First-principles data

- PdCuAuSn (Pmm2, orthorhombic), -3.6% biaxial (100) strain at constant perpendicular cell length: r²SCAN+rVV10 computed energy band gap 0.0 eV
- W3MoS4Se4 (P3m1, trigonal), +1.2% [1-100] uniaxial strain: PBE+D3(BJ) computed energy band gap 0.7 eV
- ScGe2NbO6 (Amm2), -3% biaxial strain in the (001) plane, other dimensions held: DFT-HSE06 computed energy band gap 3.9 eV
- ScN (P63/mmc, hexagonal), initialized in the NiAs-type phase: HSEsol computed energy band gap 1.0 eV [measured: ScN (Fm-3m): band gap = 0.9 eV]
- anhydrite (CaSO4) (Cmcm, orthorhombic): DFT (LDA) computed energy band gap 6.0 eV
- LiMg2 (P-3m1, trigonal), +0.75% [11-20] uniaxial strain: DFT-r2SCAN computed energy band gap 0.0 eV
- MgSnO3 (R32, rhombohedral): DFT-PBE computed energy band gap 2.2 eV [measured: MgSnO3 (phase not stated): optical gap = 3.38 eV (film, direct allowed, spray-deposited from 1:1 Mg:Sn solution, annealed at 500 C, Tauc plot)]
- rocksalt LiI: GW (G0W0@PBE) computed energy band gap 6.1 eV [measured: band gap = 5.9 eV]
- pyrite-type RuS2, in the NiS2 lattice: DFT-PBE computed energy band gap 0.5 eV [measured: unstrained RuS2 (laurite, Pa-3): band gap = 1.4 eV (approximate value)]
- Sc2InAlN4 (Cm): GW (G0W0@PBEsol) computed energy band gap 2.4 eV
- BiGaO3 (R3c), -1.5% biaxial strain in the (0001) plane: DFT-PBEsol computed energy band gap 3.0 eV
- α-Hg2MoO4, +1.6% [001] uniaxial strain: HSE06@PBE (remark: doubtful: the k-points may have missed a band edge, or a crossing of bands) computed energy band gap 2.6 eV
- α-AgAlO2: HSE06+D3(BJ) computed energy band gap 2.2 eV [measured: optical gap = 3.6 eV (powder, diffuse reflectance)]
- ordered Hf0.5Zr0.5S2, ultrathin sheet: PBE0@PBE computed energy band gap 2.8 eV
- CdSc2SnO6 (P-6m2, hexagonal), at 3 gigapascals: DFT-PBEsol computed energy band gap 0.0 eV
- ordered In0.5Sc0.5N (P3m1, trigonal), in the InAlN2 lattice: DFT (LDA) computed energy band gap 1.9 eV
- Ba2HfVS6 (P-3m1, trigonal): DFT (LDA) computed energy band gap 0.0 eV
- Ga4NP3 (R3m, rhombohedral): HSE03 computed energy band gap 0.0 eV
- GeSi2O6 (C222, orthorhombic), +3.6% biaxial (100) strain at constant perpendicular cell length: HSE06@PBE computed energy band gap 6.1 eV
- Rb2K3Cl5 (C2/m), +2.4% biaxial strain in the (010) plane: DFT-HSE06 computed energy band gap 6.2 eV
- MnFe4Pt5 (P2/m): DFT-PBEsol (remark: not the ground state) computed energy band gap 0.0 eV
- Sn2GeSiO8 (Cmm2), -4.5% uniaxial strain along [001]: PBE+D3(BJ) computed energy band gap 1.4 eV
- CdZn3S2Te2 (P-4m2), +1.6% biaxial strain in the (001) plane: DFT-r2SCAN computed energy band gap 1.3 eV
- NaLiGe2Ta2O10 (C2, monoclinic), at 2 gigapascals: HSE06@PBE computed energy band gap 5.4 eV